Calculated properties

Cl3 Ge1 Na1 (space group R3c), +2.25% biaxial strain in (0001), no Poisson relaxation by r2SCAN+D3(BJ)-ATM (remark: without LO-TO splitting) → highest Γ-point phonon frequency 306 cm⁻¹
Al3GaN2AsP (space group Cm) by PET-OMat-S (machine-learned potential) → mean atomic volume 15.8 Å3/atom
Li1 Se8 (space group P1̄) by LDA → ΔEf -0.06 eV per atom
Ag1 In1 Se3 Zr1 (space group P2₁/m) by HSE06 → mean atomic volume 25.8 Å3/atom
Zn3HgW2O8 (space group P1), -1.2% uniaxial strain along [001] by PBEsol → static εr 20.8
As1 Na1 O5 Zr1 (space group C2/c) by AM05 → ΔEf -2.17 eV per atom
La1 Mg2 Si2 (space group P4/mmm) by WC → mean atomic volume 21.4 Å3/atom
Al1 Cu1 Ni1 Ti1 (space group F4̄3m) by HSE06 → lowest optical phonon frequency at Γ (imaginary shown as negative) 131.5 cm⁻¹
Ni3In (space group Pm-3m), -1.2% uniaxial strain along [001] by HSE06 → theoretical Eg 0.00 eV; vs experiment: unstrained Ni3In (P63/mmc): band gap 0 eV (a metal, no gap)
Ag2 Ba2 S2 Se1 (space group C2/m), +3% biaxial strain in (001), no Poisson relaxation by PBEsol → strain energy 16.06 meV per atom, mean in-plane normal stress in the tension-positive convention 2.871 GPa
weberite-type La₃TaO₇ (space group Cmcm), -3% [010] uniaxial strain by PBEsol → strain energy 6.096 meV per atom, stress along the uniaxial loading direction (positive for tension) -4.510 GPa
Cu1 Na2 Rb1 S2 (space group I4/mmm) by mBJ → CBM effective mass 0.53 m₀
low-pressure magnesium boronitride, biaxially strained by +1% in the (112̄0) plane by PET-OMat-S (machine-learned potential) → strain energy 1.374 meV per atom, mean in-plane normal stress in the tension-positive convention 1.749 GPa
Ir3 Mg1 (space group Imm2), biaxially strained by -0.75% in the (001) plane by r2SCAN → mean atomic volume 14.3 Å3/atom
Al1 H1 Na1 P1 (space group P6₃mc), pressure: 10 GPa by r2SCAN0 → theoretical direct band gap 4.729 eV
Al1 Pt1 Zn2 (space group Pmmn) by PBEsol (remark: without LO-TO splitting) → highest Γ-point phonon frequency 282 cm⁻¹
Cd1 Ga1 Zr4 (space group I422), +1% [110] uniaxial strain by MACE-MPA-0 (machine-learned potential) → lowest optical phonon frequency at Γ (imaginary shown as negative) 50.15 cm⁻¹
Co2 Ti3 Zn1 (space group P4/mmm) by PET-OMat-S (machine-learned potential) → ΔEf -0.32 eV per atom
Au2 Cd1 Ge1 S3 Te1 (space group Cm) by vdW-DF-C09 → density of electronic states g(E) within roughly 0.4 eV on either side of the Fermi level 0.080 states/eV per atom
ordered Hf₀.₅Zr₀.₅Ni₂ (space group F4̄3m) by PBEsol → Poisson's ratio from the Hill-averaged bulk and shear moduli 0.301, longitudinal wave velocity of the polycrystalline aggregate 5.445 km s⁻¹, shear sound speed (polycrystalline) 2.905 km s⁻¹, θD from the mean sound velocity 406.6 K
Ba1 O6 S1 Se1 (space group R3) by r2SCAN+D3(BJ) → theoretical direct band gap 4.269 eV
Mo1 Nb1 Si1 Ti1 (space group P4mm) by r2SCAN+rVV10 → density of electronic states g(E) within roughly 0.2 eV on either side of the Fermi level 0.748 states/eV per atom, mean carrier speed at the Fermi energy 3.300 10⁵ m/s
ordered Sn₀.₄₃₇₅Si₀.₅₆₂₅ (space group R3m) by PBEsol → C33 128.0 GPa, C44 29.61 GPa, Poisson's ratio from the Hill-averaged bulk and shear moduli 0.286, empirical Vickers hardness estimate 4.592 GPa, longitudinal wave velocity of the polycrystalline aggregate 4.823 km s⁻¹, shear sound speed (polycrystalline) 2.638 km s⁻¹
SrAu2Zn2 (space group I4/mmm) by rev-vdW-DF2 → ΔEf -0.53 eV per atom
Ge4 S1 Se2 Te1 (space group Cmmm) by PBEsol (remark: without LO-TO splitting) → highest Γ-point phonon frequency 181 cm⁻¹
V3S2 (space group I4/mmm), at 1.5 GPa by HSE06+D3(BJ) → lowest optical phonon frequency at Γ (imaginary shown as negative) 124.3 cm⁻¹
Ga2 Ge1 Sb2 Te7 (space group P3̄m1) by r2SCAN+rVV10 → density of electronic states g(E) within roughly 0.4 eV on either side of the Fermi level 0.295 states/eV per atom
C2 Fe1 N2 S2 (space group P1̄) by r2SCAN+rVV10 (remark: doubtful) → CBM effective mass 2.48 m₀
Na3Ba2CaP2Bi (space group Amm2) by PET-MAD-S 1.6 (machine-learned potential) → ΔEf -0.96 eV per atom
Ag2 Hg1 S4 Si1 (space group I4̄2m) by PBEsol → ΔEf -0.36 eV per atom
Hf1 S1 Se1 (space group P3m1), pressure: 2 GPa by vdW-DF2 → mean atomic volume 24.7 Å3/atom
Ag2 Ba1 F2 Sr1 Te2 (space group P4mm) by r2SCAN-L → theoretical direct band gap 1.785 eV